[PET-OMat-S (machine-learned potential)] MoTiGeSi3 (C2): shear modulus (Hill average) = 116.5 GPa, Young's modulus (Hill average) = 282.8 GPa
[PBEsol+U] TiSiC2 (R3m), neutral Ti vacancy, calculated in a cell of 28 atoms: net spin moment of the cell = 2 μB, largest spin moment on one atom = 0.348 μB
[rev-vdW-DF2] molybdenum sulfide selenide (P-3m1), neutral Mo vacancy (next to 6 Se), relative to the pure elements, supercell of 36 atoms (remark: doubtful): defect formation energy = 5.13 eV
[r²SCAN] InAu2Sc, (110)-oriented film, approx. thickness 7 Å, Ag instead of the outermost Au: work function = 4.24 eV
[optB88-vdW] Al3ScC3 (P6_3/mmc), Sn incorporated on the Al sublattice (4-fold site), on 1 of 18 sublattice sites (remark: doubtful: it includes the strain energy of another functional's geometry): substitution energy = 3.33 eV
[WC] ordered In0.4Ga0.6P (Imm2), (100) surface, 8.0 Å thin film (remark: doubtful: it includes the strain energy of another functional's geometry): surface energy = 0.79 J/m2
[PET-MAD-S 1.6 (machine-learned potential)] hexagonal diamond tin (P6_3/mmc), substitutional P atom, on 1 of 36 sublattice sites: substitution energy = 0.44 eV
[GGA-PBEsol] hafnium disilicide (C2/c), Ge incorporated on the Si sublattice (next to 4 Hf and 4 Si), on 1 of 20 sublattice sites: density of states within about 0.4 eV of the Fermi level = 0.252 states/eV per atom
[r²SCAN] Sc3InN4 (I4/mmm), Pb substituting for In, 1 in 4 (remark: doubtful: it includes the strain energy of another functional's geometry): substitution energy = 2.54 eV
[PBE0@PBE] SnO2, (100) film, about 7 Å thick: ionization energy = 9.61 eV
[GGA-PBE] CsCl-type CuSc: volume = 17.2 Å³/atom; vs expt.: volume = 17.26 Å³/atom (diffraction)
[LDA] Na2LiGaAs2 (Cmce), (110) surface, 4.6 Å film (remark: doubtful: it includes the strain energy of another functional's geometry): surface energy = 0.66 J/m2
[LDA] Mn3SeTe2 (P-3m1): density of states within about 0.4 eV of the Fermi level = 0.862 states/eV per atom, spin polarisation near the Fermi level = -44.43 %, largest spin moment on one atom = 3.775 μB
[GGA-PBEsol] MgAg (P3m1), neutral Mg vacancy (site 6 of 6), 48-atom cell: mean outward shift of the defect site's first shell of neighbours = -0.018 Å, largest shift of a host atom = 0.068 Å
[GGA-PBEsol] Si2CO6 (C2), neutral Si vacancy, relative to the pure elements, supercell of 36 atoms: defect formation energy = 14.77 eV
[LDA] ordered Sc0.5Al0.5N (P3m1), (11-20) surface, 8.3 Å thin film (remark: doubtful: it includes the strain energy of another functional's geometry): surface energy = 1.78 J/m2